First-principles data

- Ag3VSe4 (space group P-43m), neutral vanadium antisite on the silver site, 32-atom host supercell: DFT (PBEsol) total spin magnetic moment of the cell 2 μ_B, maximum local spin moment 1.018 μ_B
- Ca2RuAgO6 (space group R3), neutral v_{Ru}, 40-atom host supercell: DFT (PBEsol) (remark: doubtful: the moment doesn't fit the electron count, so bands are partly filled on this k-mesh) computed highest occupied to lowest unoccupied eigenvalue gap 0.000 eV
- CsNaZnS2, slab cut parallel to the (001) plane, ~8 Å thick, indexed on the ordered crystal's axes, outermost S replaced by O: hybrid DFT (HSE06) IP 4.4 eV
- Fe7Pt (space group Im-3m), neutral v_{Fe} (next to 6 Fe and 2 Pt), 32-atom host supercell: DFT (r2SCAN) average DOS within approximately ±0.4 eV of the Fermi level 0.542 states/eV per atom, near-EF spin polarization -53.59 %, total spin magnetic moment of the cell 77.6 μ_B, maximum local spin moment 3.032 μ_B
- CoPd3Ni4 (100) surface (space group I4/mmm), film 3.7 angstroms in thickness: hybrid DFT (HSE06) (remark: doubtful: the cells may be in different spin or electronic states, so their differences needn't come from the stated change) work function φ 4.7 eV
- ZnPo (space group F-43m): DFT (r2SCAN) atomic volume 32 Å3/atom [expt.: volume = 31.39 Å³/atom (diffraction)]
- Zr3Sn, (001) film, about 10 Å thick: hybrid DFT (HSE06) average DOS within approximately ±0.2 eV of the Fermi level 0.850 states/eV per atom
- PbSn3S4 (space group Pm), neutral v_{S} (site 2 of 4), 32 atoms per supercell, pure elements as reference: DFT (LDA) (remark: doubtful: it includes the strain energy of another functional's geometry) energy of formation 2.3 eV
- FeAl6 (space group Cmcm), Ge_{Al} (site 2 of 3), sublattice concentration 1/24: r²SCAN+rVV10+SOC (remark: doubtful: it includes the strain energy of another functional's geometry) substitution energy 0.7 eV
- TaV5W4 (101) surface (space group P4/mmm), film 9.0 angstroms in thickness: EV93 average DOS within approximately ±0.2 eV of the Fermi level 1.027 states/eV per atom
- Ti2Ni-type Hf2Pt, Sc_{Hf} (14-fold site), sublattice concentration 1/16: DFT (PBEsol) substitution energy -0.4 eV
- LaAu5 (space group P6/mmm), Zn_{Au} (6-fold site), 10% Zn-doped: hybrid DFT (HSE06) average DOS within approximately ±0.4 eV of the Fermi level 0.474 states/eV per atom
- CaLaCo4 (space group F-43m), neutral Co_{Ca}, 24 atoms per supercell, pure elements as reference: r²SCAN+rVV10 energy of formation 0.2 eV
- CrV2WN4 (space group P-6m2): DFT (r2SCAN) average DOS within approximately ±0.4 eV of the Fermi level 0.515 states/eV per atom
- PtPd2In (space group P4/mmm): DFT (r2SCAN) formation energy from the elements -0.5 eV per atom
- BaH4O2Br2 (001) surface (space group C2/c), film 11.4 angstroms in thickness: hybrid DFT (HSE06) slab thickness d between the centres of the outermost atoms 11.36 angstrom, minimum atomic pair distance r_min 0.963 angstrom
- Sc2Mn3Ge (space group P63/mmc): DFT (PBEsol) average DOS within approximately ±0.4 eV of the Fermi level 0.969 states/eV per atom, polycrystalline shear modulus in the Voigt-Reuss-Hill approximation 74.75 GPa, isotropic Young's modulus in the Voigt–Reuss–Hill (VRH) scheme 194.8 GPa, elastic stiffness coefficient c11 254.8 GPa, elastic stiffness coefficient c12 129.5 GPa, elastic stiffness coefficient c13 102.3 GPa
- Hf4ZrTiN6 (space group P3), neutral Zr_{Hf} (site 2 of 2), 36 atoms per supercell, pure elements as reference: DFT (r2SCAN) energy of formation 0.0 eV
- CaAlF6 (space group Fm-3m), (001) surface, 8.1 Å film: WC (remark: doubtful) work function φ 9.4 eV
- Zr4Mo4CN7 (space group Pm): hybrid DFT (HSE06) average DOS within approximately ±0.4 eV of the Fermi level 0.301 states/eV per atom
- InBr2 (001) surface (space group Pnna), film 15.5 angstroms in thickness: hybrid DFT (HSE06) surface energy per unit area 0.0 J/m^2
- In4Ga4SSe7 (space group Cm), Sn_{Ga} (site 1 of 4), sublattice concentration 1/8: HSE06+D3(BJ) (remark: doubtful: it includes the strain energy of another functional's geometry) substitution energy 1.6 eV
- K2HfNbO6 (space group Fm-3m), Ba_{K}, sublattice concentration 1/8: BEEF-vdW (remark: doubtful: it includes the strain energy of another functional's geometry) substitution energy -4.5 eV
- Bi2OSF2 (space group Pmc21), (110) surface, 3.4 Å film: DFT (LDA) electron affinity (EA) 4.4 eV